First-principles data

compound; space group; system; functional; volume [Å³ per atom]; lab value
SbBN2; P-4m2; -; DFT-PBEsol; 10; -
ringwoodite (Mg2O4Si); -; (001)-plane biaxial strain: -0.8%; DFT-PBEsol; 9; unstrained Mg2O4Si (Fd-3m): volume 9.36 Å³/atom (diffraction)
3C-GaP; -; (001)-plane biaxial strain: +1.6%; revTPSS; 21; unstrained GaP (F-43m): volume 20.24 Å³/atom (diffraction)
AuCu3-type LuPt3; -; -; DFT-PBE; 17; volume 16.33 Å³/atom (diffraction)
WC-type VN; P-6m2; -; DFT (r2SCAN); 8; VN (Fm-3m): volume 8.77 Å³/atom (diffraction)
B2 ScRu; Pm-3m; -; PBEsol+SOC; 16; volume 16.43 Å³/atom (diffraction)
zinc-blende AlAs; -; at 8 gigapascals; MACE-MPA-0 (machine-learned potential); 22; AlAs (F-43m) at ambient pressure: volume 22.67 Å³/atom (diffraction)
Ta3Mo; Fm-3m; -; DFT-PBE; 18; -
CaMoO4; I41/amd, No. 141; -; DFT-PBE; 15; CaMoO4 (I41/a): volume 12.99 Å³/atom (298 K, diffraction)
zinc-blende CdTe; F-43m; -; Stillinger-Weber (force field); 34; volume 34.01 Å³/atom (diffraction)
AlIn3; I4/mmm, No. 139; -; DFT (LDA); 23; -
CdS2Zn; P-4m2, No. 115; at 1 gigapascals; DFT-PBEsol; 22; -
Al2CuRh; P4/mmm, No. 123; -; DFT-PBEsol; 13; -
cubic BAs; F-43m; at 4 GPa; DFT-PBE; 14; BAs (F-43m) at ambient pressure: volume 13.63 Å³/atom (diffraction)
LuRu2Si2; I4/mmm, No. 139; -; LAK; 16; volume 16.06 Å³/atom (diffraction)
B2 InRh; -; -; rev-vdW-DF2; 17; volume 16.32 Å³/atom (diffraction)
graphite (C); P63/mmc, No. 194; (0001)-plane biaxial strain: -1%; GFN1-xTB (tight binding); 8; unstrained C (P63/mmc): volume 8.82 Å³/atom (diffraction)
wurtzite OZn; P63mc, No. 186; at 12 gigapascals; PET-OMAD-S (machine-learned potential); 11; OZn (P63mc) at ambient pressure: volume 11.90 Å³/atom (293 K, diffraction)
rock-salt FNa; Fm-3m, No. 225; -; DFT-PBEsol; 13; volume 12.44 Å³/atom (303 K, diffraction)
AlInP2; P-4m2, No. 115; under uniaxial strain of -1.2% in the [100] direction; DFT (r2SCAN); 23; -
SrSi; Cmcm; -; DFT (LDA); 26; volume 27.64 Å³/atom (diffraction)
MgSe2Zn; P3m1, No. 156; -; DFT-PBEsol; 24; -
marcasite FeS2; Pnnm; -; DFT-PBEsol; 13; volume 13.61 Å³/atom (diffraction)
rock-salt CTi; -; at 3 gigapascals; MACE-MPA-0 (machine-learned potential); 10; CTi (Fm-3m) at ambient pressure: volume 10.13 Å³/atom (diffraction)